Simulation summary

SrMoO4 in I4_1/amd, No. 141 / DFT-r2SCAN / atomic volume: 16.8 Å³/atom; vs expt.: SrMoO4 (I41/a): volume = 14.64 Å³/atom (298 K, diffraction)
PbS in P2_1/m, No. 11, at p = 1.5 GPa / DFT-PBEsol (remark: doubtful) / mean electronic dielectric constant ε∞: 12.92 / static refractive index n(0) averaged over directions: 3.594; vs expt.: PbS (Fm-3m) at ambient pressure: electronic permittivity = 17 (infrared refractive index), refractive index = 3.91 (average index)
YZnSi in I4_1md, No. 109 / DFT-PBEsol / calculated bandgap energy: 0.00 eV
WPtRu in P4/nmm / PET-OMat-S (machine-learned potential) / Voigt–Reuss–Hill shear modulus: 105.2 GPa / E_VRH: 277.5 GPa / C11: 481.1 GPa / C12: 91.30 GPa / C13: 194.5 GPa / C33: 386.5 GPa
Y2GeSi2 in Immm, No. 71 / vdW-DF3-opt1 / formation energy from the elements: -0.76 eV per atom
Na2HfWO6 in R-3, No. 148 / TPSSh / atomic volume: 12.1 Å³/atom
InGaSSe2 in Cc, No. 9 / DFT-PBEsol / bulk modulus B: 28 GPa
InAl3P2As2 in Amm2, +1.2% uniaxial strain along [100] / DFT-PBEsol / lowest optical phonon frequency at Γ (imaginary shown as negative): 51.28 1/cm / mean κ_lat (T = 300 K): 22.52 W/m·K / mean phonon thermal conductivity κph at 300 K, excluding phonon-isotope scattering: 22.56 W/m·K
Cs2PbCl4Br2 in I4/mmm / DFT-PBEsol / calculated bandgap energy: 0.76 eV
AgZnAsO4 in I-4, No. 82, (001) in-plane biaxial strain of +0.75% / DFT-PBEsol / lowest optical phonon frequency at Γ (imaginary shown as negative): 46.01 1/cm / mean electronic dielectric constant ε∞: 3.958 / static refractive index n(0) averaged over directions: 1.990 / Δn (ne − no): -0.097
LuCoC2 in Amm2, No. 38 / DFT-r2SCAN / atomic volume: 11.3 Å³/atom
Zr3Ir2AgAl3 in P-62m / DFT-HSE06 / calculated bandgap energy: 0.00 eV
chalcopyrite GaAlAs2 in I-42d / mBEEF / calculated bandgap energy: 1.75 eV
RbF2 in I4/mmm, No. 139 / DFT-r2SCAN / lowest optical phonon frequency at Γ (imaginary shown as negative): 96.86 1/cm
SrCaAl2Si2O8F2 in C2, No. 5, (010) in-plane biaxial strain of -0.75% / DFT-r2SCAN / longest Sr–X distance (X = first-shell neighbor): 2.622 angstrom / (010) out-of-plane strain: 0.359 %
SrCuSeF in P4/nmm, No. 129 / DFT-HSE06 / atomic volume: 18.4 Å³/atom; vs expt.: volume = 18.25 Å³/atom (diffraction)